{"compound": "BeMg3P2N6", "space_group": "P1", "method": "r2SCAN", "mean distance from Be to its 4 nearest neighbours [Å]": 1.819}
{"compound": "ruthenium boride Ru2B3", "space_group": "P63/mmc", "method": "PET-OMat-S (machine-learned potential)", "volume [Å³ per atom]": 9, "lab value": "volume 9.36 Å³/atom (diffraction)"}
{"compound": "indium aluminum antimonide InAlSb2", "space_group": "P-4m2", "system": "under biaxial strain of +1% in the (001) plane", "method": "r2SCAN", "theoretical smallest direct gap [eV]": 0.891}
{"compound": "tin zinc sulfide SnZnS2", "space_group": "R3m", "system": "biaxially strained by +1.5% in the (0001) plane, cell otherwise fixed", "method": "HSE06", "theoretical smallest direct gap [eV]": 1.718}
{"compound": "Ag2Y2SeS3", "space_group": "Cm", "method": "LDA", "hole mass (harmonic mean over directions) [m_e]": 0.406, "energy of mixing from YAgS2 and YAgSe2 in the C2/m structure [meV/atom]": 4.937}
{"compound": "K2MgGeO4", "space_group": "I-4", "method": "SevenNet-l3i5 (machine-learned potential)", "energy of formation [eV per atom]": -2.0}
{"compound": "yttrium indium bismuth carbide Y6InBiC2", "space_group": "Fm-3m", "method": "r2SCAN", "density [g/cm³]": 6.184, "mean distance to the nearest neighbour [Å]": 2.658, "lattice constant a [Å]": 9.818, "mean distance from C to its 6 nearest neighbours [Å]": 2.455}
{"compound": "CuGaTe2 (copper gallium ditelluride)", "space_group": "R-3m", "method": "r2SCAN+D4", "theoretical band gap [eV]": 0.0, "lab value": "CuGaTe2 (I-42d): band gap 1.24 eV (at about 300 K)"}
{"compound": "ZnBa2O2Br2", "space_group": "C2/m", "method": "r2SCAN", "theoretical band gap [eV]": 4.3}
{"compound": "tin silicide Sn2Si", "space_group": "P-3m1", "method": "PBEsol", "density of states within about 0.2 eV of the Fermi level [states/eV per atom]": 0.173}
{"compound": "Mg2SiGeO6", "space_group": "C2/m", "method": "PBE0-1/3", "remark": "doubtful: it includes the strain energy of another functional's geometry", "energy of mixing from MgSiO3 and MgGeO3 in the Cmcm structure [meV/atom]": 9.566}
{"compound": "Zn4SSe3", "space_group": "P3m1", "system": "under biaxial strain of -0.5% in the (0001) plane", "method": "RS-DDH", "theoretical smallest direct gap [eV]": 2.659}
{"compound": "L12 GaFe3", "system": "biaxially strained by +2% in the (001) plane, cell otherwise fixed", "method": "HSE06", "theoretical band gap [eV]": 0.0}
{"compound": "NbCo4Al5", "space_group": "P4/mmm", "method": "r2SCAN", "theoretical band gap [eV]": 0.0}
{"compound": "beryllium zinc sulfide BeZnS2", "space_group": "Pmn21", "method": "PBEsol", "shear modulus (Hill average) [GPa]": 47.09, "Young's modulus (Hill average) [GPa]": 119.7, "energy relative to the P-4m2 structure [meV/atom]": -7.13, "Poisson's ratio (Hill average)": 0.271, "longitudinal speed of sound in a polycrystal [km/s]": 6.556}
{"compound": "NaSr2O2Br", "space_group": "R-3m", "method": "PBEsol", "remark": "without LO-TO splitting", "top optical phonon [cm⁻¹]": 451}